First-principles data

- rhombohedral CaIn2PbBr6 [R3], [0001] axis strained uniaxially by -3%: r2SCAN+SOC calculated E_g (direct) 2.771 eV
- rhombohedral Na4BaBi2 [R-3m]: GW (G0W0 from PBEsol) calculated E_g (direct) 0.658 eV
- rhombohedral Ba2BiNbO6 [R-3], (0001) biaxial strain, ε = -2%: HSE06 hybrid DFT calculated E_g (direct) 3.167 eV; vs experiment: Ba2BiNbO6 (double perovskite, R-3): smallest direct gap = 3.24 eV (film, UV-vis transmission and reflection)
- rhombohedral Ba3Lu4O9 [R3], [1-100], [0001] shear strain component = +0.75%: HSE06 hybrid DFT calculated E_g (direct) 4.999 eV; vs experiment: unstrained Ba3Lu4O9 (R3): band gap = 5.64 eV (powder, diffuse reflectance)
- orthorhombic Ca3Sn2O7 [Cmmm]: r2SCAN+rVV10 calculated E_g (direct) 2.923 eV
- tetragonal SrHfN2 [P4/nmm]: HSE06 hybrid DFT calculated E_g (direct) 2.651 eV
- tetragonal AuReO4 [I-4]: HSE06 hybrid DFT calculated E_g (direct) 2.480 eV
- monoclinic LaSe2 [C2/m]: HSE06 hybrid DFT calculated E_g (direct) 2.527 eV
- tetragonal BaCuSeF [P4/nmm]: HSE06 hybrid DFT calculated E_g (direct) 2.633 eV; vs experiment: band gap = 3.0 eV (optical measurement)
- tetragonal AlBN2 [P-4m2], pressure: 4 GPa: DFT (PBEsol) calculated E_g (direct) 2.989 eV
- monoclinic HgSbO2F [P2_1/m], same cell size and shape as CdSbO2F: DD-r2SCANH+SOC calculated E_g (direct) 2.486 eV
- β-BaHfP2O8: r2SCAN+D3(BJ) calculated E_g (direct) 5.215 eV